r²SCAN predicts that Ni3PtH (space group Pm-3m) has a formation energy of -0.04 eV/atom. r²SCAN+U predicts that Cs2NbVBr6 (space group P-3m1) has a magnetic moment of 0.00 μB/atom. r²SCAN gives Lu1 O4 Ru1 (space group P2/c) a density of 8.01 g/cm3, a formation energy with respect to competing phases of 23 meV per atom and a cohesive energy of 5.92 eV/atom. evGW0 gives K$_2$PdF$_4$ (potassium tetrafluoropalladate(II)) (space group P4/mmm) a calculated band-gap energy of 5.86 eV. r²SCAN gives As1 Rh1 S1 (space group F-43m) a bulk modulus of 145 GPa. r²SCAN+rVV10 gives Bi1 La1 Te3 (space group C2/m) a density of 6.94 g/cm3, a formation energy with respect to competing phases of 102 meV per atom and a cohesive energy of 3.83 eV/atom. r²SCAN+rVV10 predicts that CdSi5P5Cl2 (space group P3m1) has a density of 2.87 g/cm3, a formation energy with respect to competing phases of 22 meV per atom and a cohesive energy of 3.96 eV/atom. r²SCAN+rVV10 predicts that F23 Li15 Na8 (space group P-1) has a mean atomic volume of 10.0 Å3/atom. r²SCAN+U predicts that Ca1 Mo2 O4 (space group Fd-3m) has a mean atomic volume of 13.7 Å3/atom. GGA-PBE gives Cl1 F2 Na1 (space group I-4m2) a mean atomic volume of 24.2 Å3/atom. r²SCAN gives Ba4 Bi3 (space group I-43d) a formation energy of -1.16 eV/atom. r²SCANh gives FeTiO$_3$ (iron titanium trioxide) (space group Cc) a formation energy of -2.63 eV/atom. As measured, FeTiO3 (ilmenite, R-3) has a formation enthalpy of -1236.6 kJ/mol (298.15 K). r²SCAN+D4 gives C$_7$H$_8$S$_2$ (space group P1) a density of 1.37 g/cm3. r²SCAN gives Mn5 P2 Se2 (space group P-4m2) a mean atomic volume of 21.2 Å3/atom. r²SCAN, harmonic predicts that Tl2MgHgF6 (space group Fm-3m) has a lowest zone-centre optical mode frequency calculated with r2SCAN (negative if imaginary) of -27 cm^-1, an ω$_{max}$(Γ) (r2SCAN, no LO-TO splitting) of 492 cm^-1, a r2SCAN frequency of the softest cell-doubling mode (imaginary shown as negative) of 17 cm^-1, a r2SCAN most negative phonon frequency (0 if no imaginary modes) of -27 cm^-1, a phonon cutoff frequency from r2SCAN of 512 cm^-1 and a frequency of the octahedral tilting phonon from r2SCAN (imaginary values given as negative) of -27 cm^-1. r²SCAN+rVV10 predicts that Cu3 S5 Se1 (space group Cm) has a magnetic moment of 0.00 μB/atom. r²SCAN+rVV10 gives Br6 Cs2 K1 Sc1 (space group I4/m) a density of 3.76 g/cm3 and a cohesive energy of 3.61 eV/atom. r²SCAN gives Cr2 O8 U1 W1 (space group P2) (remark: the magnetic order is undecided) a magnetic moment of 0.67 μB/atom. r²SCAN predicts that Fe3 O8 V2 (space group C2/m) has a magnetovolume expansion of 11.12 % and a magnetic deformation parameter (Σ$_M$) of 2.15 %. HSE predicts that B2 O5 Si1 (space group Cc) has a calculated E$_g$ (direct) of 7.46 eV. r²SCAN+rVV10 predicts that F4 Na2 Ni1 (space group I4/mmm) has a shear elastic modulus of 31 GPa and an E-modulus of 81 GPa. r²SCAN+U+rVV10 predicts that Cr1 Na2 O3 (space group Fddd) has a formation energy of -2.00 eV/atom. r²SCAN gives C4 In1 Ti5 (space group R3m) a magnetic moment of 0.00 μB/atom. r²SCAN+rVV10 gives YbTe (ytterbium(II) telluride) (space group F-43m) a mean atomic volume of 42.6 Å3/atom. Experimentally, YbTe (Fm-3m) has a volume of 32.25 Å³/atom (diffraction). r²SCAN predicts that HB3O5 (space group P21/c) has a density of 1.83 g/cm3, a formation energy with respect to competing phases of 17 meV per atom and a cohesive energy of 6.19 eV/atom. r²SCAN gives As6 Ba3 Mn2 Ni4 (space group I4/mmm) a maximum local magnetic moment of 3.91 Bohr magnetons, a magnetization of 0.00 T, a magnitude of the spin polarisation P at the Fermi energy of 0.0 % and an energetic preference for ferromagnetism over the lowest-lying alternative ordering of -446 meV per magnetic atom. r²SCAN gives Ba5 Nb2 O11 (space group C2) a bulk modulus of 74 GPa. GGA-PBE gives TbOCl (terbium oxide chloride) (space group P4/nmm) a mean atomic volume of 17.4 Å3/atom. PBE0 predicts that Mg(NO$_3$)$_2$ (magnesium dinitrate) (space group Pa-3) has a calculated band-gap energy of 6.82 eV. r²SCAN predicts that Ti2VMnOs4 (space group P4/mmm) has a shear elastic modulus of 139 GPa and an E-modulus of 355 GPa. r²SCAN+rVV10 predicts that LiClO$_4$ (lithium perchlorate) (space group Pmn2$_1$) has an exfoliation energy per unit area of 14.7 meV/Å². r²SCAN predicts that F3 Mo1 N1 Na1 (space group Cc) has a mean atomic volume of 13.9 Å3/atom.